DFT results

- Ta$_{2}$Co$_{3}$NiSi$_{4}$ (#115): PET-OMat-S (machine-learned potential) lowest optical-branch frequency at the BZ center (negative for an imaginary mode) 80.17 1/cm
- ordered Pb$_{2}$HgSe$_{2.5}$Te$_{0.5}$ (#164): vdW-DF3-opt2 ΔE$_{f}$ -0.4 eV per atom
- RbPrMnS$_{4}$ (#14): PBE ΔE$_{f}$ -1.5 eV per atom
- ordered CdHf$_{0.5}$Zr$_{0.5}$N$_{2}$ (#65): HISS+SOC theoretical electronic band gap 0.0 eV
- 21R-SiC (R3m), at 4 GPa: PBEsol V/N 10 Å³ per atom; vs measured: SiC (P3m1) at ambient pressure: volume 10.34 Å³/atom (diffraction)
- Ta$_{3}$TiC$_{2}$Pb$_{2}$ (#156), cell parameters taken from Ta$_{3}$TiC$_{2}$Ge$_{2}$: HSEsol D(E) averaged from about 0.2 eV below to about 0.2 eV above E$_{F}$ 0.257 states/eV per atom
- Fe$_{6}$PtPd (#225), under uniaxial strain of +1% in the [001] direction: MS2 V/N 13 Å³ per atom
- Na2InBO4 (I-4): PBEsol+D3 (remark: without LO-TO splitting) maximum zone-center phonon frequency (no LO-TO splitting) 871 1/cm
- TiIrNi2Ge2 (P4mm): PBEsol C$_{33}$ 306.8 GPa, C$_{44}$ 13.57 GPa, Poisson's ratio (Voigt–Reuss–Hill average) 0.423, longitudinal acoustic velocity (polycrystalline average) 4.817 km s⁻¹, v$_{t}$ (polycrystal) 1.764 km s⁻¹, θ$_{D}$^el 251.4 K
- CoFe5 (Amm2), +2.4% uniaxial strain along [100]: PBEsol (remark: doubtful) D(E) averaged from about 0.2 eV below to about 0.2 eV above E$_{F}$ 1.170 states/eV per atom, spin polarisation in the vicinity of the Fermi level 5.97 %, highest spin moment of any atom 1.076 μB, strain energy E$_{s}$ 8.196 meV/atom, uniaxial stress σ (positive in tension) 10.76 GPa
- Sn2GeS6 (P-3m1), on the lattice of Sn2GeSe6: HSE06 theoretical electronic band gap 1.5 eV
- BaZrTi$_{2}$O$_{7}$ (#5): PBEsol (remark: doubtful: two programs disagree under PBEsol) m$_{e}$* 2.18 m₀
- ThTeF$_{2}$ (#59): HSE06 m$_{e}$* 0.89 m₀
- 1T-SiTe$_{2}$: mBEEF D(E) averaged from about 0.2 eV below to about 0.2 eV above E$_{F}$ 0.399 states/eV per atom, mean Fermi speed 4.737 10⁵ m/s
- Pb$_{2}$ZnS$_{3}$ (#71): WC (remark: doubtful: the gap is so narrow that the bands may be crossed or inverted) theoretical electronic band gap 0.0 eV
- PbSbF$_{5}$ (#9): PET-MAD-S 1.6 (machine-learned potential) (remark: doubtful: it includes the strain energy of another functional's geometry) ΔE$_{f}$ -2.5 eV per atom
- YBa2Ag3O6 (P4/mmm): r2SCAN ΔE$_{f}$ -1.8 eV per atom
- Ca$_{2}$CoRh$_{3}$ (#166): PET-OMat-S (machine-learned potential) G$_{H}$ 44.17 GPa, VRH Young's modulus 116.5 GPa, C$_{11}$ 181.0 GPa, C$_{12}$ 72.19 GPa, C$_{13}$ 69.54 GPa, C$_{33}$ 176.7 GPa
- Y$_{4}$AuZn (#123), biaxial ε$_{∥}$ = -1.2%, (001) plane: r2SCAN V/N 27 Å³ per atom
- MgAgHg$_{2}$Te$_{4}$ (#40): r2SCAN ΔE$_{f}$ -0.3 eV per atom
- Lu$_{2}$O$_{3}$ (#63), biaxial ε$_{∥}$ = -2%, (010) plane: r2SCAN theoretical electronic band gap 2.8 eV; vs measured: unstrained Lu2O3 (cubic, Ia-3): band gap 5.8 eV
- KHg$_{4}$Bi$_{3}$ (#123): PBEsol D(E) averaged from about 0.2 eV below to about 0.2 eV above E$_{F}$ 0.427 states/eV per atom
- Zr5Al3 (I4/mcm), -2.25% uniaxial strain along [001]: EAM (force field) strain energy E$_{s}$ 4.004 meV/atom, uniaxial stress σ (positive in tension) -2.687 GPa
- Co3Pd (Pmmn): PBEsol+DMFT largest long-lived d-shell local moment in the paramagnetic state 1.071 μB, largest equal-time local magnetic moment of any d shell 1.705 μB, quasiparticle mass renormalisation 2.758